DyHg (Pm-3m): calculated and measured properties

Lattice constant a
- calculated, DFT (PBEsol): 3.688 Å
- lab: 3.676 Å (CsCl type, 298 K)

Volume
- calculated, DFT (PBEsol): 25.08 Å³/atom
- calculated, MACE-MPA-0 (machine-learned potential): 25.77 Å³/atom
- calculated, DFT (r2SCAN): 25.11 Å³/atom
- lab: 24.84 Å³/atom (diffraction)